DFT results

RbRhS$_{2}$ (space group R3m, no. 160)
functional: r2SCAN meta-GGA
V/N: 21.2 Å^3/atom

high-temperature tetragonal La$_{2}$NiO$_{4}$
functional: DFT (PBEsol)
V/N: 13.0 Å^3/atom
experiment: volume = 13.52 Å³/atom (diffraction)

Zr2CoNiSi2 (space group R-3m)
functional: PET-OMat-S (machine-learned potential)
V/N: 16.8 Å^3/atom

FePt$_{3}$ (space group I4/mmm, no. 139), -1.5% biaxial strain in the (001) plane
functional: HSE12s
remark: doubtful
V/N: 14.6 Å^3/atom
experiment: unstrained FePt3 (Pm-3m): volume = 14.42 Å³/atom (diffraction)